Computed values

We ran r²SCAN+rVV10 on GeBi2Te4 (space group R3m) and found that its average volume per atom is 32.8 Å³/atom. When GeBi2Te4 (R-3m) is measured, the volume is 29.61 Å³/atom (diffraction).
We ran hybrid DFT (HSE06) on a (010) slab of titanium dioxide-II (d_slab = 11.0 Å) and found that its computed lowest direct bandgap is 4.134 eV. Measurements on bulk TiO2 (anatase, I41/amd) find a smallest direct gap of 3.5 eV.
We ran B3LYP on a neutral gallium monovacancy (next to 4 As) in GaIn2PAs2 (space group P1) (24-atom simulation cell) and found that its total magnetization of the cell is 1.002 Bohr magnetons and its maximum site-projected spin moment is 0.196 Bohr magnetons.
We ran PBE+D3(BJ) on neutral antisite arsenic on the gallium sublattice (site 3 of 3) in ordered Ga0.75Al0.25As0.5Sb0.5 (space group Pmm2) (32-site supercell, all Δμ = 0 relative to the elemental phases) (remark: doubtful: it includes the strain energy of another functional's geometry) and found that its formation energy is 1.47 eV.
We ran HSE06@PBE on an ultrathin sheet of SnPbCl4 and found that its conduction band minimum below the vacuum level is 4.11 eV.
When the (11-20) surface of BaAg2Ga (space group R-3m) (4.6 Å film) is calculated with DFT (PBEsol), the density of states within about 0.2 eV of the Fermi energy is 0.819 states/eV per atom.
We ran r²SCAN+rVV10 on a neutral silicon monovacancy in Zn2SiO4 (zinc silicate) (space group I-42d) (28-site supercell, all Δμ = 0 relative to the elemental phases) and found that its formation energy is 14.69 eV.
When the (11-20) surface of Al2NP (space group R3m) (3.4 Å film) is calculated with DFT (PBE), the conduction band minimum below the vacuum level is 3.23 eV.
We ran DFT (PBE) on Al3GaN3P (space group P3m1) and found that its a-axis lattice constant is 3.300 Å, its lattice parameter c is 10.88 Å, its volumetric mass density is 3.619 g/cm3, its nearest-neighbor distance averaged over all atoms is 1.978 Å and its shortest nearest-neighbor distance is 1.917 Å.
We ran SCAN on a sheet of HfSnS4 and found that its valence band maximum below the vacuum level is 6.86 eV.
We ran DFT (LDA) on a (001) slab of C49 titanium disilicide (d_slab = 10.6 Å) and found that its density of states within about 0.2 eV of the Fermi energy is 0.327 states/eV per atom.
When neutral antisite molybdenum on the ruthenium sublattice in RuMo (space group P-6m2) (+1.2% biaxial (0001) strain, 36-atom supercell, Mo-rich conditions) is calculated with PET-OMat-S (machine-learned potential), the formation energy is 0.82 eV.
We ran PET-MAD-S 1.6 (machine-learned potential) on a (11-20) slab of Ga2NAs (space group R3m) (d_slab = 3.6 Å) and found that its γ_surf is 0.29 J m⁻².
We ran DFT (PBE) on a (110) slab of C49 zirconium disilicide (d_slab = 3.6 Å) (remark: doubtful) and found that its density of states within about 0.2 eV of the Fermi energy is 0.675 states/eV per atom.
We ran DFT (PBEsol) on a neutral tellurium monovacancy in ordered GeS0.5Te0.5 (space group Cm) (-2% equibiaxial strain in (100) ∥ {0001}_hex, supercell size: 36 atoms) and found that its average nearest-neighbor outward relaxation at the defect site is -0.337 Å and its maximum host-atom displacement Δr_max is 1.202 Å.
When a (001) slab of CdAs (space group Pbca) (d_slab = 8.2 Å) is calculated with DFT (r2SCAN) (remark: doubtful: it includes the strain energy of another functional's geometry), the γ_surf is 0.44 J m⁻².